Computed values

LAK run on orthorhombic Ag-Cu-Ni-Sn compound AgCu3Ni2Sn2 [Pmm2, No. 25] finished: density of states within about 0.2 eV of the Fermi level = 0.410 states/eV per atom
DFT-PBE run on orthorhombic MgGeN2 [Pna21], +3% uniaxial strain along [010] finished: computed smallest direct gap = 2.726 eV [expt.: MgGeN2 (Pna21): band gap = 4.28 eV (film, optical transmittance)]
DFT-PBEsol run on tetragonal hafnium zirconium niobium oxide (HfZrNb2O8) [I-4, No. 82] finished: volume = 10.7 Å³ per atom
vdW-DF-cx run on hexagonal SnSeTe [P63mc, No. 186] finished: computed band gap = 0.00 eV
PET-OMAD-S (machine-learned potential) run on cubic Sr6N2BiP [Fm-3m, No. 225] finished: lowest optical phonon at the zone centre (negative if imaginary) = -48.84 cm⁻¹
DFT-HSE06 run on cristobalite-type BPO4 [I-4], -1.5% uniaxial strain along [110], other dimensions held finished: computed band gap = 9.28 eV
PBE+D3(BJ) run on rock-salt indium(II) telluride, uniaxially strained by -3% along [001] (remark: doubtful) finished: energy relative to the unstrained cell = 9.029 meV/atom
PBE+D3(BJ) run on trigonal ZrSSe [P3m1, No. 156] finished: shear modulus (Hill average) = 26.90 GPa, Young's modulus (Hill average) = 65.31 GPa, elastic constant C11 = 124.5 GPa, elastic constant C12 = 25.25 GPa, elastic constant C13 = 9.42 GPa
DFT-PBE run on AgPb4Se4S4 [R3m] finished: formation energy = -0.06 eV per atom
LDA+SOC run on hexagonal NbReS2Se2 [P-6m2, No. 187], uniaxially strained by +2% along [1-100] finished: density of states within about 0.2 eV of the Fermi level = 0.739 states/eV per atom
DFT (LDA) run on β-quartz germanium(IV) oxide [P6222, No. 180], P = 6 GPa finished: volume = 15.2 Å³ per atom [expt.: GeO2 (P42/mnm) at ambient pressure: volume = 9.26 Å³/atom (diffraction)]
revPBE+D3 run on ZnSnF6 [Pm], +2% biaxial strain in the (100) plane finished: mean electron effective mass = 0.48 electron masses
DFT-PBE run on Al2PAs [P-4m2] (remark: without LO-TO splitting) finished: highest zone-center phonon frequency = 406 cm⁻¹
DFT-PBE run on orthorhombic BAlAsSb [Pmm2, No. 25] (remark: doubtful) finished: density of states within about 0.2 eV of the Fermi level = 0.063 states/eV per atom
DFT-PBEsol run on MgHgB4C4 [P2/m] finished: density of states within about 0.2 eV of the Fermi level = 0.293 states/eV per atom
PBE+D3(BJ) run on WTe2 [Pmn21] finished: density of states within about 0.4 eV of the Fermi level = 0.290 states/eV per atom
DFT-PBE run on sulvanite-type copper tantalum selenide, uniaxially strained by -1.5% along [111] finished: energy relative to the unstrained cell = 0.927 meV/atom
DFT-PBEsol run on rhombohedral ordered InP0.6As0.4 [R3m, No. 160], P = 1.5 GPa finished: lattice constant a = 4.181 Å, lattice constant c = 51.22 Å, density = 5.247 g/cm³, mean distance to the nearest neighbour = 2.543 Å, shortest distance from As to its first shell of neighbours = 2.586 Å, longest distance from As to its first shell of neighbours = 2.610 Å
DFT-PBE run on tetragonal Cs2SnCl6 (cesium chlorostannate) [I4/mmm, No. 139] finished: density = 3.205 g/cm³, mean distance to the nearest neighbour = 2.772 Å, lattice constant a = 7.594 Å, lattice constant c = 10.73 Å, mean distance from the Cs site to its 8 nearest neighbours = 3.801 Å
HSE06@PBE run on tetragonal ZrGeO4 (zirconium orthogermanate) [P-4m2, No. 115] finished: computed band gap = 2.69 eV
SevenNet-0 (machine-learned potential) run on monoclinic Pt3NiGe2Si2 [Pm, No. 6], (010)-plane biaxial strain: +0.8% finished: volume = 15.4 Å³ per atom
DFT-PBEsol run on B2 MgAg [Pm-3m, No. 221] finished: formation energy = -0.25 eV per atom [expt.: formation enthalpy = -36.9 kJ/mol (at 273 K, by solution calorimetry)]
r2SCAN+SOC run on orthorhombic Ta-Mo-Pt compound TaMoPt2 [Pmm2, No. 25] finished: density of states within about 0.2 eV of the Fermi level = 0.448 states/eV per atom, mean Fermi velocity = 5.240 10⁵ m/s
r2SCANh run on orthorhombic ZnSnPAs [I212121, No. 24] finished: computed smallest direct gap = 1.258 eV
SevenNet-0 (machine-learned potential) run on Cu2InAlO4 [C2/m] finished: lowest optical phonon at the zone centre (negative if imaginary) = 99.40 cm⁻¹
PBE+D3(BJ) run on trigonal zirconium tin selenide (ZrSnSe4) [P-3m1, No. 164], (0001)-plane biaxial strain: -1.2% finished: lattice constant a = 3.737 Å, lattice constant c = 24.28 Å, density = 5.946 g/cm³, mean distance to the nearest neighbour = 2.691 Å, shortest distance from Se to its first shell of neighbours = 2.682 Å, longest distance from Se to its first shell of neighbours = 2.700 Å
MS2 run on cubic SnF2 (tin difluoride) [Fm-3m, No. 225], keeping the PbF2 lattice finished: computed band gap = 3.25 eV
MACE-MPA-0 (machine-learned potential) run on Fe [I4/mmm], +1% biaxial strain in the (001) plane (remark: doubtful) finished: energy relative to the unstrained cell = 0.561 meV/atom, mean in-plane stress, positive in tension = 0.766 GPa
SevenNet-0 (machine-learned potential) run on monoclinic vanadium tantalum silicide (VTaSi4) [C2/m, No. 12] finished: lowest optical phonon at the zone centre (negative if imaginary) = 120.8 cm⁻¹
DFT-r2SCAN run on Si5GeN8 [Cc], +2% biaxial strain in the (001) plane finished: computed smallest direct gap = 4.452 eV
rev-vdW-DF2 run on rhombohedral SnPbSTe [R3m, No. 160], P = 6 GPa finished: lattice constant a = 4.220 Å, lattice constant c = 20.46 Å, density = 7.667 g/cm³, mean distance to the nearest neighbour = 2.906 Å, longest distance from Pb to its first shell of neighbours = 3.118 Å, change in volume = -9.613 %
SCAN run on tetragonal InSe (indium(II) selenide) [I4/mcm, No. 140] (remark: doubtful: it includes the strain energy of another functional's geometry) finished: formation energy = -0.52 eV per atom [expt.: InSe (R3m): formation enthalpy = -118 kJ/mol (powder, 298 K, standard enthalpy from Barin's thermochemical tables)]